At the HSE06 level, BiCdO2I in I4mm shows a computed band gap of 2.48 eV. When BiCdO2I (alloy, I4/mmm) is measured, the band gap is 2.52 eV (nanostructure, optical absorption edge).
At the r2SCAN+rVV10 level, Rb₂Sn₂O₅ in C2/m, No. 12 shows a volume of 18.4 Å³/atom.